DFT results

tetragonal Fe4RhSn (P4/mmm)
functional: r2SCAN
E_f: 0.05 eV/atom

Ho4MgS7 (Cm)
functional: r2SCAN+rVV10
E_f: -2.29 eV/atom

3R-NbSe2
functional: r2SCAN+rVV10
E_f: -1.01 eV/atom

monoclinic Er5Rh2O12 (C2/m)
functional: r2SCAN
E_f: -2.93 eV/atom

Y2WO6 (P2/c)
functional: HSE06
E_f: -3.13 eV/atom
observed: formation enthalpy = -2929 kJ/mol, or -3.373 eV/atom

rhombohedral Bi2MgTiO6 (R3)
functional: r2SCANh
E_f: -2.24 eV/atom

monoclinic Mg2Ag5Cd5 (C2/m)
functional: r2SCAN
E_f: -0.10 eV/atom

tetragonal Ag5Te3 (I4/mcm)
functional: r2SCAN+rVV10
E_f: -0.01 eV/atom

monoclinic FeO (C2/c)
functional: HSE06
E_f: -1.53 eV/atom
observed: FeO (Fm-3m): formation enthalpy = -272 kJ/mol (powder, tabulated thermochemical value)

orthorhombic Al4SnO7 (Pmn21)
functional: r2SCAN
E_f: -2.88 eV/atom

rhombohedral Hf2VAl3 (R-3m)
functional: r2SCAN
E_f: -0.49 eV/atom

tetragonal HfGeS (P4/nmm)
functional: r2SCAN+rVV10
E_f: -1.23 eV/atom